Zr4InC2S (space group P-6m2)
functional: DFT-PBEsol
electrical resistivity at 300 K: 22.3 μΩ-cm

trigonal K6OTe2 (space group P-3m1, trigonal)
functional: DFT-PBEsol
remark: doubtful: two programs disagree under PBEsol
lowest zone-center optical phonon frequency (negative if imaginary): 34.37 cm-1

orthorhombic Co2MoTi (space group Cmmm, orthorhombic)
functional: LAK
mean density of states in a window of roughly ±0.2 eV centred on EF: 1.013 states/eV per atom
average vF: 3.422 10⁵ m/s

rhombohedral La4Sr3O9 (space group R3, rhombohedral)
functional: PBEsol+D3
ΔHf: -3.34 eV/atom

LiIrS2 (space group R-3m)
functional: DFT-HSE06
calculated VBM–CBM gap: 2.12 eV

monoclinic Ti3N4 (space group C2/m, monoclinic)
functional: DFT-PBEsol
ΘD (elastic): 842.6 K

monoclinic SnNiCu2O4 (space group P2/m, monoclinic)
functional: TM
remark: doubtful: it includes the strain energy of another functional's geometry
ΔHf: -1.01 eV/atom

rhombohedral HgMgO2 (space group R-3m, rhombohedral), at 4 GPa
functional: DFT-HSE06
volume: 13.0 Å³/atom

ZrTiS4 (space group P2/m)
functional: DFT (LDA)
remark: doubtful: the gap is so narrow that the bands may be crossed or inverted
calculated VBM–CBM gap: 0.13 eV

cubic CoVCrSi (space group F-43m, cubic)
functional: DFT-r2SCAN
volume: 11.2 Å³/atom

monoclinic Lu3AcO4Se2 (space group Cm, monoclinic)
functional: r²SCAN+D3(BJ)
calculated VBM–CBM gap: 2.32 eV

tetragonal Al3Rh2Ir (space group P4/mmm, tetragonal)
functional: AM05+SOC
volume: 13.2 Å³/atom

tetragonal Ni2NbSi2 (space group I4/mmm, tetragonal)
functional: HISS
mean density of states in a window of roughly ±0.2 eV centred on EF: 0.256 states/eV per atom

LiAgIn2S4 (space group I-4)
functional: DFT-PBEsol
ΘD (elastic): 228.5 K

monoclinic Zn6Ti3SiGe2 (space group C2/m, monoclinic)
functional: DFT-PBEsol
compression modulus: 124 GPa

orthorhombic Cu2BaGeSe4 (space group I222, orthorhombic), (001) in-plane biaxial strain of +0.75%
functional: DFT-PBEsol
strain energy: 0.629 meV/atom
mean in-plane normal stress in the tension-positive convention: 0.539 GPa

BaPtZn3 (space group I4mm)
functional: DFT-r2SCAN
a-axis length: 4.467 Å
c: 10.68 Å
crystal density: 8.238 g/cm³
mean nearest-neighbour distance: 2.751 Å

tetragonal ZnSc2BaSe5 (space group I4/mcm, tetragonal)
functional: DFT-HSE06
ΔHf: -1.61 eV/atom

wurtzite HgSe (space group P6_3mc, hexagonal)
functional: DFT-PBEsol
remark: doubtful
κl,avg (300 K): 1.073 W m⁻¹ K⁻¹
κL perpendicular to c at room temperature: 0.993 W m⁻¹ K⁻¹
κL,c(300 K): 1.231 W m⁻¹ K⁻¹
average κL at room temperature (isotopically pure): 1.075 W m⁻¹ K⁻¹
expt.: HgSe (F-43m): thermal conductivity 0.01 W/(cm K) (300 K, lattice part)

Rh7Co (space group Fm-3m)
functional: HISS
remark: not the ground state
mean density of states in a window of roughly ±0.2 eV centred on EF: 0.568 states/eV per atom
spin polarization near the Fermi level: 12.12 %
maximum spin magnetic moment on a single atom: 2.586 μ_B

CdHg2ZnTe4 (space group P3m1)
functional: PET-OMat-S+D3(BJ) (machine-learned potential)
remark: without LO-TO splitting
highest phonon wavenumber at q = 0 (without LO–TO splitting): 177 cm-1

cubic AlCoNiTi (space group F-43m, cubic), at 8 GPa
functional: BEEF-vdW
volume: 12.1 Å³/atom

rhombohedral Bi2O3 (space group R-3c, rhombohedral)
functional: DFT-r2SCAN
volume: 16.2 Å³/atom
expt.: Bi2O3 (P-421c): volume 16.88 Å³/atom (diffraction)

triclinic InTlSr2BrCl5 (space group P1, triclinic)
functional: vdW-DF-cx
remark: doubtful
effective mass of electrons: 0.97 m_0